When C$_{4}$H$_{5}$F$_{3}$O$_{3}$ [#2] is calculated with PET-OMat-S+D3(BJ) (machine-learned potential), the volume is 10.0 Å³/atom. Experimentally, it has a volume of 9.98 Å³/atom (100 K, diffraction).

When BiAs$_{3}$Se$_{6}$ [#11] (biaxial ε$_{∥}$ = +1.5%, (001) plane) is calculated with r2SCAN, the volume is 27.1 Å³/atom.

We ran PET-OMAD-S (machine-learned potential) on Zn$_{2}$Sn$_{2}$HgTe$_{5}$ [#1] and found that its volume is 30.1 Å³/atom.

We ran PET-OMAD-S (machine-learned potential) on PbMg$_{2}$Se$_{2}$Te [#71] and found that its volume is 25.2 Å³/atom.

We ran MACE-MPA-0 (machine-learned potential) on ordered Cd$_{2}$Mn$_{3}$Te$_{0.5}$S$_{1.5}$Se$_{3}$ [#6] and found that its volume is 27.3 Å³/atom.

When ordered Mg$_{0.75}$Hg$_{0.25}$Te$_{0.25}$Se$_{0.75}$ [#46] is calculated with PET-OMat-S (machine-learned potential), the volume is 29.5 Å³/atom.

We ran r2SCAN on Hg6TeS5 [P31m] and found that its volume is 27.6 Å³/atom.

When Ga$_{2}$Al$_{4}$N$_{3}$As$_{3}$ [#8] is calculated with r2SCAN, the volume is 16.0 Å³/atom.

When Ti4SnSe6Te4 [P3m1] is calculated with rev-vdW-DF2, the volume is 24.6 Å³/atom.

We ran EAM (force field) on Zr5Fe [C2/m] and found that its volume is 20.5 Å³/atom.

We ran SCAN on AlGaN2 [P3m1] (+1.2% uniaxial strain along [0001]) and found that its volume is 11.1 Å³/atom.

When ordered Ta$_{0.4}$Nb$_{0.6}$ [#139] is calculated with r2SCAN, the volume is 18.0 Å³/atom.

We ran PET-OMat-S+D3(BJ) (machine-learned potential) on C3H6Cl6Si3 [P-1] and found that its volume is 16.8 Å³/atom. In experiments on C3H6Cl6Si3 (P-1), the volume is 17.37 Å³/atom (293 K, diffraction).

We ran PBEsol on Zr$_{2}$Si (dizirconium silicide) [#129] and found that its volume is 19.1 Å³/atom. As measured, Zr2Si (I4/mcm) has a volume of 19.29 Å³/atom (diffraction).

When Ba7Sb3N2 [I4/mmm] (at 3 GPa) is calculated with PET-OMat-S (machine-learned potential), the volume is 33.8 Å³/atom.

We ran SCAN+rVV10 on Nb5Mn4Ru [P4/mmm] and found that its volume is 14.4 Å³/atom.

When TaTiIr$_{6}$ [#187] is calculated with r2SCAN, the volume is 14.7 Å³/atom.

When Nb$_{4}$Co$_{3}$Ni$_{3}$Ti$_{2}$ [#6] is calculated with r2SCAN, the volume is 13.6 Å³/atom.

We ran PET-OMat-S (machine-learned potential) on EuHg [#221] (initial structure: Pnma) and found that its volume is 29.6 Å³/atom. In experiments on it, the volume is 29.21 Å³/atom (diffraction).

When Nb2TaC2 [C2/c] is calculated with HSE06, the volume is 12.9 Å³/atom.

When Sc$_{2}$CrCo$_{3}$ [#166] is calculated with AM05, the volume is 13.1 Å³/atom.

When HfZrS$_{3}$ [#12] (ε_[100] = +2.4%, uniaxial) is calculated with PBEsol, the volume is 19.6 Å³/atom.

We ran PBEsol on Ba2UCrO6 [Fm-3m] and found that its volume is 14.0 Å³/atom.

We ran SevenNet-l3i5 (machine-learned potential) on ZnSiO$_{3}$ (zinc metasilicate) [#155] (biaxial ε$_{∥}$ = -1.5%, (0001) plane) and found that its volume is 9.0 Å³/atom. In the lab, unstrained ZnSiO3 (C2/c) shows a volume of 11.05 Å³/atom (diffraction).

When TaMoS$_{2}$Se$_{2}$ [#160] is calculated with r2SCAN+D3(BJ), the volume is 19.7 Å³/atom.

We ran mBEEF on LaCdIn$_{2}$Al$_{4}$ [#123] (ε_[110] = +3%, uniaxial) and found that its volume is 23.2 Å³/atom.

We ran MACE-MPA-0 (machine-learned potential) on NiGaF$_{5}$ [#71] and found that its volume is 12.7 Å³/atom.

When Fe6Cu3PdIr2 [P4/mmm] is calculated with PET-OMat-S (machine-learned potential), the volume is 12.7 Å³/atom.

We ran PET-OMat-S (machine-learned potential) on Pd$_{8}$Zn$_{2}$Sb [#12] and found that its volume is 15.6 Å³/atom.

We ran HSE06 on ordered In$_{0.6}$Al$_{0.4}$Sb$_{0.6}$As$_{0.4}$ [#8] and found that its volume is 29.7 Å³/atom.

We ran HSE06+D3 on C$_{4}$H$_{6}$N$_{6}$O$_{3}$ [#15] (biaxial ε$_{∥}$ = +1.2%, (001) plane) and found that its volume is 9.7 Å³/atom. Experimentally, unstrained C4H6N6O3 (C2/c) has a volume of 9.76 Å³/atom (100 K, diffraction).

We ran PET-OMat-S+D3(BJ) (machine-learned potential) on zinc-blende mercuric sulfide (ε_[111] = -2.4%, uniaxial) and found that its volume is 25.7 Å³/atom. As measured, unstrained HgS (F-43m) has a volume of 25.05 Å³/atom (diffraction).